First-principles data

With PBE, we obtain for TiSiC2 [P6_3mc] (at 12 GPa) a lattice constant a of 3.184 Å, a lattice constant c of 10.14 Å, a density of 3.731 g/cm³, a mean distance to the nearest neighbour of 1.889 Å, a shortest distance from C to its first shell of neighbours of 1.852 Å and a longest distance from C to its first shell of neighbours of 2.076 Å. Calculations on PbSi2Ge3 [C222] (+1.5% biaxial strain in the (010) plane) with PBEsol yield a density of states within about 0.4 eV of the Fermi level of 0.093 states/eV per atom. With PBEsol, we obtain for vacancy-ordered double perovskite rubidium hexabromotellurate a volume of 33.8 Å³ per atom. Calculations on Ti2W2Cu [Cm] with PBEsol yield a volume of 15.1 Å³ per atom. With PBE, we obtain for TiAlC2 [P4/mmm] (remark: without LO-TO splitting) a highest zone-center phonon of 592 cm⁻¹. Calculations on PbSnTe2 [P4/mmm] (+1.5% uniaxial strain along [100], other dimensions held) with vdW-DF yield an energy relative to the unstrained cell of 1.695 meV/atom and a uniaxial stress, positive in tension of 0.914 GPa. Calculations on WHfSi2O8 [Imm2] (+2% biaxial strain in the (001) plane) with r2SCAN yield a mean in-plane stress, positive in tension of 8.572 GPa. Calculations on SnSi2 [Imma] (+1.5% shear strain between [100] and [001]) with SevenNet-l3i5 (machine-learned potential) yield an energy relative to the unstrained cell of 0.682 meV/atom and a shear stress of 0.589 GPa. Calculations on ordered Cd0.5Zn0.5S [P-4m2] (on the lattice of CdZnSe2) with PBE yield a calculated band gap of 0.88 eV. Experiment gives unstrained SiC (3C, F-43m) a refractive index of 2.64 (at 620 nm, 293 K). Experiment gives unstrained SiC (F-43m) an electronic permittivity of 6.52. Experiment gives unstrained SiC (phase not stated) a size of the birefringence of 0.043 (visible). With LDA, we obtain for 3C-SiC [F-43m] (+1% biaxial strain in the (111) plane) a mean electronic relative permittivity of 7.024, a long-wavelength refractive index (mean over directions) of 2.650 and a birefringence (extraordinary less ordinary index) of -0.019. In experiments on unstrained TaNi2 (I4/mmm), the volume is 13.23 Å³/atom (diffraction). With MACE-MPA-0 (machine-learned potential), we obtain for MoSi2-type TaNi2 (+2.25% biaxial strain in the (100) plane) a volume of 13.6 Å³ per atom. With MACE-MPA-0 (machine-learned potential), we obtain for RuCoGeAl [P4mm] (remark: without LO-TO splitting) a highest zone-center phonon of 331 cm⁻¹. Calculations on CuAu-I ordered InGaAs2 [P-4m2] (-1.5% biaxial strain in the (001) plane) with PBE yield an energy relative to the unstrained cell of 3.300 meV/atom and a mean in-plane stress, positive in tension of -1.313 GPa. Calculations on MgGd4Rh [F-43m] with PBE+U yield a volume of 28.2 Å³ per atom. Calculations on an atomically thin sheet of CdSeMoO6 (+0.5% biaxial strain in its plane) with LDA yield an energy relative to the unstrained cell of 0.351 meV/atom and a mean in-plane stress, positive in tension of 0.755 N/m. With PBEsol, we obtain for xenotime yttrium orthophosphate [I4_1/amd] (+4.5% shear strain between [100] and [001]) a lowest optical phonon at the zone centre (negative if imaginary) of 109.9 cm⁻¹.